Calculated properties

When unstrained TiO2 (anatase, I41/amd) is measured, the band gap is 3.2 eV (bulk).
Q: What does r2SCAN give for anatase titania (space group I41/amd) ((001) plane strained biaxially by +3%, remaining dimensions unchanged)?
A: The computed band-gap energy is 2.36 eV.

As measured, AgBr (Fm-3m) has a band gap of 2.7 eV (indirect).
Task: estimate the PBE0 result for AgBr (space group F-43m).
Answer: computed band-gap energy 2.66 eV

Q: What does GW (G0W0@PBE) give for CdHgBr4 (space group P-4m2)?
A: The computed band-gap energy is 3.07 eV.

Task: estimate the LDA result for SnSi3Ge4 (space group P-43m).
Answer: computed band-gap energy 0.23 eV

Task: estimate the HSE06 result for NbCu3Te2S2 (space group Cmm2).
Answer: computed band-gap energy 1.75 eV

Q: What does r²SCAN+rVV10 give for TiTa7Al2C6 (space group P3m1) (-1.5% biaxial strain in the (0001) plane)?
A: The computed band-gap energy is 0.00 eV.

Task: estimate the GW (G0W0@PBEsol) result for LaKSTe (space group R3m).
Answer: computed band-gap energy 2.61 eV

Experimentally, unstrained SrRuO3 (Pnma) has a band gap of 0 eV (a metal, no gap).
Q: What does PBEsol give for tetragonal perovskite SRO (space group I4/mcm) ((001) plane strained biaxially by +1%, remaining dimensions unchanged)?
A: The computed band-gap energy is 0.00 eV.

Task: estimate the r2SCAN result for SnSi5 (space group P3m1) ((0001) plane strained biaxially by +2.4%, remaining dimensions unchanged).
Answer: computed band-gap energy 0.44 eV

Task: estimate the PBEsol+SOC result for a two-dimensional crystal of niobium ditelluride (NbTe2) (strained -1.2% along both in-plane axes).
Answer: computed band-gap energy 0.00 eV

Experiment gives AlN (2H, P63mc) a band gap of 6.05 eV (direct).
Q: What does AM05 give for layered hexagonal AlN (space group P63/mmc)?
A: The computed band-gap energy is 3.42 eV.

Q: What does HSE06@PBE give for Hf2CaSrO6 (space group P4/mmm) (under an applied pressure of 8 GPa)?
A: The computed band-gap energy is 5.68 eV.

In the lab, ZnS (P63mc) shows a band gap of 3.91 eV (2H, 2 K, gap at Gamma).
Task: estimate the HSE06@PBE result for hexagonal zinc sulphide.
Answer: computed band-gap energy 3.23 eV

Task: estimate the PW91 result for Na4TiP2O9 (space group Cmme) (+2% uniaxial strain along [001]).
Answer: computed band-gap energy 2.87 eV

Task: estimate the r2SCAN result for ZrRbCsF6 (space group P-3m1).
Answer: computed band-gap energy 7.57 eV

Task: estimate the PBEsol result for PdTh (space group Pnma) ((001)-plane biaxial strain: +0.5%).
Answer: computed band-gap energy 0.00 eV

Q: What does HSE06@PBE give for Sn2GeSiO8 (space group C2) (+1.5% biaxial strain in the (100) plane, other dimensions held)?
A: The computed band-gap energy is 4.45 eV.

Task: estimate the PBEsol result for CrHf2CN2 (space group I4/mmm) (at the lattice parameters of Hf2TiCN2).
Answer: computed band-gap energy 0.00 eV

Task: estimate the HSE06 result for Si2C3 (space group I-4m2).
Answer: computed band-gap energy 2.09 eV

Q: What does TPSS give for NaAgCl2 (space group P4/mmm)?
A: The computed band-gap energy is 1.52 eV.

Task: estimate the r²SCAN+D3(BJ) result for HfZr2TiSe8 (space group P2/m) (-0.5% biaxial strain in the (100) plane).
Answer: computed band-gap energy 0.24 eV

Task: estimate the HSE06@PBE result for Nb2LiNaO6 (space group R3) ((0001) plane strained biaxially by +3.6%, remaining dimensions unchanged).
Answer: computed band-gap energy 4.90 eV

Measurements on unstrained InGaO3 (β-Ga2O3 type, C2/m) find a band gap of 3.3 eV (approximate).
Task: estimate the vdW-DF2 result for InGaO3 (space group R-3) (-4.5% uniaxial strain along [11-20]).
Answer: computed band-gap energy 1.42 eV

Q: What does PBE give for a sheet of ZrS2 (+3% biaxial strain in its plane)?
A: The computed band-gap energy is 0.92 eV.